DFT results

We ran rev-vdW-DF2 on monoclinic molybdenum titanium selenide MoTiSe₄ (C2/m) (in the unit cell of HfTiSe₄) and found that its density of states within about 0.2 eV of the Fermi level is 0.758 states/eV per atom, its spin polarisation near the Fermi level is 0.05 % and its largest spin moment on one atom is 0.582 μB.

Experiment gives FeGe2 (I4/mcm) an ordered moment of 1.2 μB (for Fe). We ran r2SCAN-L on CuAl2-type FeGe₂ and found that its density of states within about 0.2 eV of the Fermi level is 0.426 states/eV per atom, its spin polarisation near the Fermi level is 0.56 % and its largest spin moment on one atom is 1.514 μB.

When hexagonal cobalt silicide Co₃Si (P6₃/mmc) (under uniaxial strain of +3% in the [0001] direction) is calculated with BEEF-vdW, the density of states within about 0.2 eV of the Fermi level is 1.193 states/eV per atom, the energy relative to the unstrained cell is 11.05 meV/atom and the uniaxial stress, positive in tension is 11.20 GPa.

When ZnIrH6 (R-3) is calculated with DFT (PBEsol), the density of states within about 0.2 eV of the Fermi level is 0.136 states/eV per atom.

When rhombohedral intermetallic Ca₂Rh₃Pt (R-3m) (7.5 GPa) is calculated with DFT (PBEsol), the density of states within about 0.2 eV of the Fermi level is 0.756 states/eV per atom.

When RhSn (R-3m) is calculated with DFT (PBEsol), the density of states within about 0.2 eV of the Fermi level is 0.439 states/eV per atom, the mean Fermi velocity is 7.188 10⁵ m/s and the energy relative to the P213 structure is 196.9 meV/atom.

We ran HSEsol on BaSrPt2Zn3 (Cm) (on the lattice of BaSrPt2Al3) and found that its density of states within about 0.2 eV of the Fermi level is 0.442 states/eV per atom.

When cubic intermetallic ZrIrCo₄ (F-43m) (under uniaxial strain of +1.5% in the [001] direction) is calculated with OFR2, the density of states within about 0.2 eV of the Fermi level is 1.137 states/eV per atom, the spin polarisation near the Fermi level is -60.54 % and the largest spin moment on one atom is 1.537 μB.